Computed values

With r²SCAN+D3(BJ), we obtain for Ca4 Cl4 O1 S3 (C2) a ΔEf of -2.2 eV/atom.
With MACE-MPA-0 (machine-learned potential), we obtain for Al6 Co1 Ni6 Pt2 Ru1 (Imm2) a ΔEf of -0.5 eV/atom.
Calculations on Co1 Hf1 Si2 Zr1 (C2/m) with DFT (r2SCAN) yield a ΔEf of -0.9 eV/atom.
With hybrid DFT (HSE06), we obtain for Ni7Li5 (Pmm2) (remark: doubtful: it includes the strain energy of another functional's geometry) a ΔEf of 0.0 eV/atom.
Calculations on Bi1 Ge2 Hf1 O8 (I-4m2) with hybrid DFT (HSE06) (remark: doubtful: it includes the strain energy of another functional's geometry) yield a ΔEf of -1.9 eV/atom.
With DFT-LDA, we obtain for As1 Hg1 P1 (P3m1) (remark: doubtful: it includes the strain energy of another functional's geometry) a ΔEf of 0.1 eV/atom.
With SevenNet-l3i5+D3(BJ) (machine-learned potential), we obtain for Nb1 O8 Sc2 Ta1 (Cm) a ΔEf of -3.1 eV/atom.
With DFT (PBEsol), we obtain for Ca2ZnN2 (I4/mmm) a ΔEf of -0.8 eV/atom. Experimentally, Ca2ZnN2 (I4/mmm) has a formation enthalpy of -378.9 kJ/mol (powder, high-temperature oxide melt drop solution calorimetry).